First-principles data

In experiments on unstrained CdTe (F-43m), the highest zone-centre phonon is 141 cm⁻¹ (Raman scattering). We ran bond-order (force field) on wurtzite CdTe (P63mc) (-1% uniaxial strain along [0001]) (remark: without LO-TO splitting) and found that its ω_max(Γ) is 186 cm-1.
We ran DFT (r2SCAN) on orthorhombic Pt5Ta (Cmmm, orthorhombic) (under an applied pressure of 2 GPa) (remark: without LO-TO splitting) and found that its ω_max(Γ) is 181 cm-1.